## Ga3AlNPAs2 [No. 8]
DFT (PBEsol) results
volume: 18.6 Å^3/atom

## Ca4PdAu2Ag [R-3m]
DFT (PBEsol) results
volume: 22.6 Å^3/atom

## Y2Sb (yttrium antimonide) [No. 62]
SevenNet-l3i5 (machine-learned potential) results
remark: doubtful: it relaxed to a cell whose proportions differ from the given one's by over 8%
volume: 28.8 Å^3/atom

## Pt5PdAg2 intermetallic [No. 69]
r2SCAN meta-GGA results
volume: 15.7 Å^3/atom

## LiSb3O4Cl2 [No. 38]
r2SCAN meta-GGA results
volume: 16.5 Å^3/atom

## TaSb (tantalum antimonide) [No. 198]
HISS results
volume: 19.5 Å^3/atom

## RbAg3Te2 (rubidium silver telluride) [No. 12]
r2SCAN meta-GGA results
volume: 29.0 Å^3/atom
experimental value: volume = 28.47 Å³/atom (diffraction)

## ZrFeRhGa [F-43m]
MACE-MPA-0 (machine-learned potential) results
volume: 15.1 Å^3/atom